Computed values

Q: What does PET-OMat-S (machine-learned potential) give for Fe$_{4}$As (space group Pm$\bar{3}$m)?
A: The heat of formation is 0.9 eV atom⁻¹.

Q: What does PET-MAD-S 1.6 (machine-learned potential) give for ordered Sn$_{0.5}$Ge$_{0.5}$ (space group R$\bar{3}$m) (+1% (0001) biaxial strain)?
A: The E$_{strained}$ − E$_{unstrained}$ is 1.431 meV/atom and the average of the two in-plane principal stresses (tension taken as positive) is 0.799 GPa.

Task: estimate the GFN1-xTB (tight binding) result for NbW$_{3}$S$_{8}$ (space group Cm).
Answer: D(E) averaged from about 0.4 eV below to about 0.4 eV above E$_{F}$ 0.551 states/eV per atom

Q: What does PBEsol give for Zr3Ti4N7 (space group Immm) (remark: doubtful: it includes the strain energy of another functional's geometry)?
A: The heat of formation is -2.1 eV atom⁻¹.

Task: estimate the PBEsol result for ordered Sc$_{0.5}$Ga$_{0.5}$N (space group R$\bar{3}$m).
Answer: ε$_{s}$ 46

Experimentally, Ru (P63/mmc) has a volume of 13.55 Å³/atom (diffraction).
Task: estimate the r2SCAN result for face-centered cubic ruthenium.
Answer: volume per atom 14 A^3/atom

Experiment gives unstrained ZnS (F-43m) a highest zone-centre phonon of 278 cm⁻¹ (at 16 K, by Raman scattering).
Q: What does Stillinger-Weber (force field) give for zinc blende ZnS (space group F$\bar{4}$3m) (uniaxially strained by +2% along [111]) (remark: without LO-TO splitting)?
A: The maximum zone-center phonon frequency (no LO-TO splitting) is 473 cm⁻¹.

Q: What does SCAN give for a sheet of Ge3SnO4 (remark: doubtful)?
A: The ionization potential is 5.6 eV.

Task: estimate the GW (G0W0 from PBE) result for rhombohedral perovskite potassium niobate.
Answer: theoretical smallest direct gap 4.817 eV

Task: estimate the PBEsol result for tetragonal Nb$_{4}$N$_{3}$ (+3% (100) biaxial strain).
Answer: D(E) averaged from about 0.2 eV below to about 0.2 eV above E$_{F}$ 0.436 states/eV per atom, E$_{strained}$ − E$_{unstrained}$ 43.47 meV/atom and average of the two in-plane principal stresses (tension taken as positive) 18.52 GPa

Q: What does PBE+D3(BJ) give for W4Se5Te3 (space group P3m1)?
A: The theoretical smallest direct gap is 0.970 eV.

Q: What does PET-OMat-S (machine-learned potential) give for ordered SrZr$_{0.5}$Ti$_{0.5}$O$_{3}$ (space group Fm$\bar{3}$m) (uniaxially strained by +1% along [111])?
A: The E$_{strained}$ − E$_{unstrained}$ is 0.868 meV/atom and the uniaxial stress (+ tensile, − compressive) is 2.066 GPa.